r²SCAN run on Ba₂NiP₂ (space group I4/mmm), P = 1 GPa finished: a = 4.594 Å, c-axis length = 14.71 Å, density = 4.229 g/cm^3, mean nearest-neighbour distance = 2.543 Å, minimum distance from P to its nearest neighbors = 2.100 Å, longest P–neighbour distance in the first coordination sphere = 2.100 Å
r²SCAN+rVV10 run on C4H5N3O2 (space group P1) finished: mh* (harmonic average over directions) = 1.457 mₑ
LDA run on Hg₃S₂Se (space group P6₃mc), P = 2 GPa finished: cell volume per atom = 25.2 Å3/atom
SevenNet-0 (machine-learned potential) run on Mg₃Hg₄Se₂Te₅ (space group R3m) finished: elastic constant C44 = 9.44 GPa, VRH Poisson's ratio = 0.370, longitudinal sound speed in the polycrystalline material = 2.867 km/s, speed of sound (shear waves, polycrystal) = 1.303 km/s, Debye temperature (elastic) = 135.6 K
PBEsol run on Cu₆MgGe (space group P4/mmm) finished: lowest zone-centre optic mode frequency (negative when imaginary) = 117.5 cm^-1
PBEsol run on Pt₇Ni (space group Fm3̄m), -1% [111] uniaxial strain finished: density of states N(E) averaged over approximately EF ± 0.2 eV = 1.659 states/eV per atom, DOS spin polarization near EF = -25.70 %, maximum atom-resolved spin moment = 0.900 μ_B, E_strain = 1.148 meV per atom, uniaxial stress (+ tensile, − compressive) = -2.647 GPa
PET-OMAD-S (machine-learned potential) run on La2AgGa (space group Fm-3m) finished: bulk modulus = 54 GPa
HSE06 run on KTaO₃ (space group Pm3̄m) finished: calculated minimum vertical band gap = 4.235 eV; vs expt.: smallest direct gap 4.35 eV (single crystal, spectroscopic ellipsometry)
HSE06 run on RhAgP₂O₈ (space group C2/m), (001)-plane biaxial strain: +1% finished: magnetic moment per atom = 0.00 μB/atom
LAK run on CS₂ (space group Cmce) finished: calculated minimum vertical band gap = 3.237 eV
r²SCAN run on Sn5SSe3Te (space group R3m) (remark: doubtful: the gap is so narrow that the bands may be inverted) finished: CBM effective mass = 0.13 mₑ
r²SCAN run on RhIn3 (space group P42/mnm), +2.25% biaxial strain in the (110) plane finished: cell volume per atom = 22.9 Å3/atom
r²SCAN run on HfNb2CrC4 (space group C2/m) finished: density = 8.647 g/cm^3, mean nearest-neighbour distance = 2.175 Å, a = 10.44 Å, unit cell dimension b = 3.167 Å, c-axis length = 5.481 Å, angle between the a and c axes of the conventional cell = 100.2 °
WC run on Ti₈Ge (space group I4/mmm), +2% [110] uniaxial strain finished: density of states N(E) averaged over approximately EF ± 0.2 eV = 1.277 states/eV per atom
r²SCAN run on ordered BeAg₂Si₀.₅Ge₀.₅Te₄ (space group Amm2) finished: cell volume per atom = 28.5 Å3/atom
r²SCAN run on ordered CdSiSb₀.₅P₀.₅As (space group C2) finished: a = 12.41 Å, unit cell dimension b = 5.964 Å, c-axis length = 5.997 Å, density = 4.906 g/cm^3, mean nearest-neighbour distance = 2.404 Å, angle between the a and c axes of the conventional cell = 117.1 °
r²SCAN run on ordered SnS₀.₅Se₀.₁₂₅Te₀.₃₇₅ (space group C2/m), +1% [001] uniaxial strain finished: E_strain = 0.421 meV per atom, uniaxial stress (+ tensile, − compressive) = 0.507 GPa
HSE03 run on Zr2WCo3AlGe2 (space group Pm) finished: calculated E_gap = 0.00 eV
HSE06 run on CaO₂ (space group I4/mmm), P = 12 GPa finished: a = 3.209 Å, c-axis length = 6.332 Å, density = 3.672 g/cm^3, mean nearest-neighbour distance = 1.769 Å, minimum distance from Ca to its nearest neighbors = 2.384 Å, longest Ca–neighbour distance in the first coordination sphere = 2.435 Å; vs expt.: CaO2 (C11, CaC2 type, I4/mmm) at ambient pressure: a = 5.01 Å (face-centred tetragonal cell); CaO2 (I4/mmm) at ambient pressure: density 3.23 g/cm³
r²SCAN+SOC run on MgTa₂O₆ (space group P4₂/mnm), uniaxial [110] strain of +3%, laterally clamped finished: mh* (harmonic average over directions) = 2.142 mₑ, E_strain = 12.26 meV per atom, uniaxial stress (+ tensile, − compressive) = 11.07 GPa
PET-OMat-S (machine-learned potential) run on InAu₂Bi (space group Pmma) finished: energy relative to the Pmmn ordering = 14.07 meV per atom
N12 run on Sr₄GaSi₃ (space group Pmm2) finished: density of states N(E) averaged over approximately EF ± 0.2 eV = 0.418 states/eV per atom
PET-MAD-S 1.6 (machine-learned potential) run on Rb₂NbBr₆ (space group Fm3̄m) finished: longitudinal sound speed in the polycrystalline material = 2.327 km/s, speed of sound (shear waves, polycrystal) = 1.268 km/s, Debye temperature (elastic) = 131.2 K
vdW-DF-C09 run on PdSn4 (space group Ccce), +1% uniaxial strain along [100] finished: cell volume per atom = 24.4 Å3/atom; vs expt.: unstrained PdSn4 (Ccce): volume 23.55 Å³/atom (diffraction)